Calculations on Al$_2$SrAs$_2$O$_7$ [R32] with the RPA on formation and cohesion (on r²SCAN's orbitals) yield a cohesive energy by the RPA of 5.17 eV per atom. Calculations on ScFeSi2 [Cmce] with DFT-r2SCAN yield a density of 4.63 g/cm³, an energy above competing phases of 32 meV/atom, a cohesive energy of 5.08 eV/atom and a states at Fermi level of 0.40 per eV per atom. In the lab, it shows a density of 4.52 g/cm³ (X-ray density, X-ray diffraction). With DFT-r2SCAN, we obtain for V4SiSb2 [I4/mcm] a volume of 16.9 Å³ per atom. Calculations on a (001) slab of Ta$_3$NaN$_5$ [Cmcm] with DFT-r2SCAN yield a surface energy of 1.30 J/m². Calculations on Al$_2$CaSi$_2$ [P$\bar{3}$m1] with DFT-r2SCAN yield a bulk modulus of 67 GPa. With DFT-r2SCAN, we obtain for SiO2 [Cm] a density of 1.77 g/cm³, an energy above competing phases of 21 meV/atom and a cohesive energy of 6.45 eV/atom. Measurements on SiO2 (amorphous, fused quartz) find a density of 2200 kg/m³ (298 K). Measurements on SiO2 (phase not stated) find a cohesive energy of 6.41 eV per atom. With DFT-r2SCAN, we obtain for NiTmO$_3$ [Pnma] a shear modulus of 95 GPa and a Young's modulus of 247 GPa. With DFT-r2SCAN, we obtain for Zn$_3$Ti$_3$C [Fd$\bar{3}$m] a net moment of 0.14 μB per atom. With DFT-PBEsol, we obtain for GaCr$_2$V$_3$ [P$\bar{3}$m1] a net moment of 0.00 μB per atom. Calculations on GaCo$_4$Mn$_3$ [R$\bar{3}$m] with DFT-r2SCAN yield a largest atomic moment of 3.25 μB, a magnetisation of 0.00 T, a size of the spin polarisation at Fermi level of 0.00 % and a lead of parallel spins over the best other order of -16 meV per magnetic atom. Calculations on ferroelectric TaLiO$_3$ (ion: Mn4+) with r²SCAN+U, scaled to measurement yield an energy of Mn⁴⁺'s ²E line from r2SCAN+U of 1.84 eV. With r²SCAN+DMFT at 600 K with a fixed double counting, we obtain for Nd2Fe15Co2 [R-3m] (remark: 4f levels left out; 4f moments left out) a magnetic ions' share of the states at the poorer edge of the gap by DMFT, taken as 0 if there is no gap or a wide band sets it of 0.00 % and a mean lasting moment of the Fe atoms by DMFT of 1.39 μB. With r²SCAN+rVV10, we obtain for InAsTe$_3$ [P2$_1$/m] (orbitals: As In Te) a share of Te p at the bottom of a free layer's empty states of 32 %. With DFT-r2SCAN, we obtain for the (211) surface of Sr2IrN2 [I4/mmm] a surface energy of 0.76 J/m². Calculations on NiTi$_2$B$_2$ [P4/mbm] with DFT-r2SCAN yield an energy of formation of -0.78 eV per atom. Calculations on AlAcO$_3$ [Pm$\bar{3}$m] with DFT-r2SCAN yield a theoretical least direct gap of 4.73 eV. Calculations on AgMgGaTe3 [Cc] with DFT-r2SCAN yield a net moment of 0.00 μB per atom. Calculations on CdO [F$\bar{4}$3m] with DFT-HSE06 yield an energy of formation of -1.00 eV per atom. In experiments on CdO (monteponite, Fm-3m), the formation enthalpy is -258.2 kJ/mol. Calculations on a (331) slab of Heusler AlNbCo$_2$ [Fm$\bar{3}$m] with DFT-r2SCAN yield a work function of 4.40 eV. With DFT-r2SCAN, we obtain for a (103) slab of NbP [I4$_1$md] a surface energy of 2.30 J/m². Calculations on a (100) slab of ZrAg$_3$Te$_4$ [Pm] with DFT-r2SCAN yield a surface energy of 0.14 J/m². Calculations on Cs2AgNbS4 [Fddd] with DFT-HSE06 yield a theoretical least direct gap of 3.27 eV. Calculations on MgAlCrO4 [Imma] with DFT-HSE06 yield a net moment of 0.00 μB per atom. With DFT-r2SCAN, we obtain for D023 HfAl3 [I4/mmm] an energy of formation of -0.44 eV per atom. Experiment gives HfAl3 (I4/mmm) a formation enthalpy of -148 kJ/mol (give or take 0.021, at 300 K, by direct drop calorimetry). Calculations on MnP-type PtGe [Pnma] with the RPA on formation and cohesion (on r²SCAN's orbitals) yield a formation energy by the RPA of -0.45 eV per atom and a cohesive energy by the RPA of 5.17 eV per atom. Experiment gives it a formation enthalpy of -91 kJ/mol (by direct synthesis calorimetry). With r²SCAN+rVV10, we obtain for rock salt LaSb (spin-unpolarized) an energy of formation of -1.52 eV per atom. In the lab, LaSb (NaCl type, Fm-3m) shows a formation enthalpy of -70.8 kcal/mol, or -1.54 eV/atom. With DFT-r2SCAN, we obtain for MnTiSb [P4/nmm] a volume of 18.5 Å³ per atom. Calculations on MoTaCa$_2$O$_6$ [P2$_1$/m] with r²SCAN+U yield a volume of 12.3 Å³ per atom. Calculations on AlInCu$_2$Se$_3$S [P1] with DFT-r2SCAN yield a density of 5.04 g/cm³, an energy above competing phases of 24 meV/atom and a cohesive energy of 3.73 eV/atom. Calculations on Ca3Mn2O7 [Cmc21] with DFT-r2SCAN yield a net moment of 0.00 μB per atom. With DFT-r2SCAN, we obtain for C49 HfSi2 [Cmcm] a net moment of 0.00 μB per atom. Calculations on chalcopyrite SnZnAs$_2$ with DFT-r2SCAN yield a volume of 25.3 Å³ per atom. In experiments on it, the volume is 25.04 Å³/atom (diffraction).